DFT results

r2SCAN meta-GGA gives Si5GeN8 [Pm] (+3% equibiaxial strain in (001), other strain components zero) a calculated minimum direct energy gap of 4.312 eV.
HSE03 gives HfPtS4 [P2/m] a calculated minimum direct energy gap of 1.567 eV.
DFT (PBEsol) gives GeSi2 [Imm2] a calculated minimum direct energy gap of 0.934 eV.
Experimentally, Ta2O5 (Amm2) has a band gap of 4.0 eV (powder, diffuse reflectance). AM05 predicts that Ta2O5 [Cmmm] has a calculated minimum direct energy gap of 2.698 eV.
PBEsol+D3(BJ) gives Na4Cl3Br [I4/mmm] (-0.75% biaxial strain parallel to (100)) a calculated minimum direct energy gap of 4.563 eV.
PBE+U gives Mg2TiSiO6 [R3] a calculated minimum direct energy gap of 3.642 eV.
When unstrained Si3N4 (Fd-3m) is measured, the band gap is 5.05 eV. r2SCAN meta-GGA predicts that β-Si3N4 [P63/m] (under uniaxial strain of -1% in the [0001] direction) has a calculated minimum direct energy gap of 5.295 eV.
DFT (PBE) gives Ga2AlSb3 [P3m1] (remark: doubtful: the gap is so narrow that the bands may be crossed or inverted) a calculated minimum direct energy gap of 0.048 eV.